First-principles data

Compound & Symmetry & System & Theory & Remark & Result & lab value \\
\hline
Pb$_2$HfGeN$_4$ & No. 8 & +3% axial strain along [100] at fixed cross-section & DFT (PBE) & - & mean distance to the nearest neighbour 2.044 Å; shortest distance from Hf to its first shell of neighbours 2.037 Å; longest distance from Hf to its first shell of neighbours 2.081 Å & - \\
In5AlP6 & Cm & -1.5% uniaxial strain along [001] & DFT (PBEsol) & - & volume 24.4 Å³ per atom & - \\
Ga$_3$Al$_2$N$_5$ & No. 119 & - & DFT (PBE) & - & static dielectric constant 9.9 & - \\
Mg$_5$AgAuZn$_5$ & No. 6 & - & DFT (PBEsol) & - & lattice constant a 5.159 Å; lattice constant b 2.997 Å; lattice constant c 13.69 Å; density 5.908 g/cm³; mean distance to the nearest neighbour 2.764 Å; β of the conventional cell 90.30 ° & - \\
PbS & No. 63 & - & vdW-DF2 & - & volume 30.8 Å³ per atom & PbS (Fm-3m): volume 26.06 Å³/atom (250 K, diffraction) \\
HgGaSSe & - & 2D slab & DFT (PBEsol) & doubtful & work function 5.12 eV & - \\
monoclinic NaOH & No. 11 & biaxially strained by +2% in the (001) plane & DFT (PBEsol) & doubtful & hole mass (harmonic mean over directions) 1.300 m_e & - \\
MoRu & No. 187 & biaxially strained by +1.6% in the (0001) plane & PET-MAD-S 1.6 (machine-learned potential) & - & lowest optical phonon at the zone centre (negative if imaginary) 125.7 cm⁻¹ & - \\
MnFe2Ni3 & C2/m & -1.5% biaxial strain in the (100) plane & r2SCAN meta-GGA & - & calculated band gap 0.00 eV & - \\
TiAl3-type TaGa$_3$ & - & (001) in-plane biaxial strain of +2%, no out-of-plane cell relaxation & PET-OMAD-S (machine-learned potential) & - & lowest optical phonon at the zone centre (negative if imaginary) 73.83 cm⁻¹ & - \\
H$_{12}$CuPbN$_2$O$_6$ & No. 2 & - & r2SCAN meta-GGA & - & magnetic moment 0.05 μB per atom & - \\
Ge$_7$C & No. 215 & - & DFT (PBEsol) & - & lowest optical phonon at the zone centre (negative if imaginary) 79.82 cm⁻¹ & - \\